r2SCAN+rVV10 predicts that diamminenickel(II) chloride in Imm2 has an average volume per atom of 9.8 Å^3/atom. r2SCAN+rVV10 predicts that BFO in Pcca has a computed E$_g$ (direct) of 1.91 eV. DD-r2SCANH with spin-orbit coupling predicts that Rb2NiP2 in Cmcm has a computed electronic band gap of 1.89 eV. r2SCAN meta-GGA gives copper tungsten sulfide in P$\bar{4}$2c an average volume per atom of 22.8 Å^3/atom. r2SCAN meta-GGA predicts that Li$_2$SiTeO$_6$ in R3 has a computed electronic band gap of 3.34 eV. r2SCAN+rVV10 gives K3LiS2 in R32 a net magnetic moment μ of 0.00 μ_B/atom. r2SCAN meta-GGA predicts that Cs$_3$LuCl$_6$ in Fm$\bar{3}$m has a net magnetic moment μ of 0.00 μ_B/atom. r2SCAN meta-GGA gives Na$_2$CrMoS$_4$ in P2/c an average volume per atom of 18.2 Å^3/atom. DFT (PBE) predicts that stannous oxide in Cmcm has a net magnetic moment μ of 0.00 μ_B/atom. r2SCAN meta-GGA predicts that LuCo$_5$Pt$_4$ in I4/mmm has an E$_f$ of -0.45 eV atom⁻¹. As measured, EuPO4 (P21/c) has a volume of 11.57 Å³/atom (diffraction). r2SCAN+rVV10 predicts that europium(III) phosphate in I4$_1$/amd has an average volume per atom of 12.5 Å^3/atom. DFT (PBE) predicts that VP$_2$O$_7$ in P2$_1$/m has a maximum local moment m$_{max}$ of 0.75 μ_B, a J$_s$ of 0.00 T and an energy of the lowest non-ferromagnetic order relative to the ferromagnetic state of -17 meV per magnetic atom. r2SCAN+U gives Fe$_2$F$_5$ in C2/c an E$_f$ of -2.56 eV atom⁻¹. r2SCAN+D4 gives AgZr$_2$Se$_4$ in P$\bar{3}$m1 a density ρ of 5.59 g/cm3 and a density of states at the Fermi energy of 0.42 per eV per atom. r2SCAN meta-GGA predicts that NaCo4O8 in I4/m has an average volume per atom of 9.6 Å^3/atom. In the lab, SeOBr2 (phase not stated) shows a formation enthalpy of -140 kJ/mol (298.15 K). PBE+D3 gives seleninyl bromide in P$\bar{1}$ an E$_f$ of -0.32 eV atom⁻¹. HSE06 hybrid DFT predicts that Zn$_2$Hf$_3$Ta$_2$O$_{13}$ in P1 (nonmagnetic calculation) has a computed E$_g$ (direct) of 4.92 eV and a density ρ of 9.26 g/cm3. r2SCAN meta-GGA gives SrCoRhSi2 in P4/nmm a net magnetic moment μ of 0.08 μ_B/atom. When Mg(NO3)2 (Pa-3) is measured, the formation enthalpy is -188.72 kcal/mol (298 K). DFT (PBE) predicts that magnesium nitrate in I$\bar{4}$2d has an E$_f$ of -0.87 eV atom⁻¹. r2SCAN+rVV10 predicts that Ag3CuF6 in I4/m has an average volume per atom of 13.2 Å^3/atom. DFT (PBEsol) gives Sm2Mg3Cd in P-3m1 a f-electron excitation energy to the unoccupied bands in the Hubbard-I approximation of 5.5 eV. r2SCAN+rVV10 predicts that Hg11Ga4P4Cl16 in C2/m has an E$_f$ of -0.88 eV atom⁻¹. r2SCAN+rVV10 predicts that BaCrO$_2$F in Cmcm has a maximum local moment m$_{max}$ of 2.22 μ_B, a J$_s$ of 0.00 T and an energy of the lowest non-ferromagnetic order relative to the ferromagnetic state of -224.8 meV per magnetic atom. Experimentally, BAs (F-43m) has a band gap of 1.8 eV (approximate value). r2SCAN meta-GGA predicts that c-boron arsenide has a computed electronic band gap of 1.38 eV. GW (G₀W₀@HSE06) gives KIrTlH$_7$ in Cm (start: HSE06) a computed electronic band gap of 4.78 eV. r2SCAN+rVV10 predicts that RbCa$_2$InI$_6$ in P2$_1$/m has a density ρ of 4.32 g/cm3, a decomposition energy (negative if stable) of 9 meV per atom and an E$_{coh}$ of 3.22 eV atom⁻¹. HSE06 hybrid DFT gives Cs$_4$PbSnBi$_4$ in I222 an average volume per atom of 51.5 Å^3/atom. r2SCAN meta-GGA gives IrCuAl2 in Cmme an E$_f$ of -0.72 eV atom⁻¹. r2SCAN meta-GGA predicts that Cs$_3$Na$_2$Br$_5$ in Cmmm has a density ρ of 3.58 g/cm3, a decomposition energy (negative if stable) of 60 meV per atom and an E$_{coh}$ of 2.96 eV atom⁻¹. r2SCAN+U gives NiOsO$_3$(OH) in Cc a density ρ of 8.00 g/cm3 and a decomposition energy (negative if stable) of 16 meV per atom. r2SCAN meta-GGA predicts that Pt$_8$B in Fm$\bar{3}$m has a density ρ of 19.80 g/cm3, an E$_{coh}$ of 5.78 eV atom⁻¹ and a density of states at the Fermi energy of 1.07 per eV per atom. r2SCAN meta-GGA predicts that KNa$_2$Sb in Fm$\bar{3}$m has a density ρ of 2.99 g/cm3, a decomposition energy (negative if stable) of -6 meV per atom and an E$_{coh}$ of 1.98 eV atom⁻¹.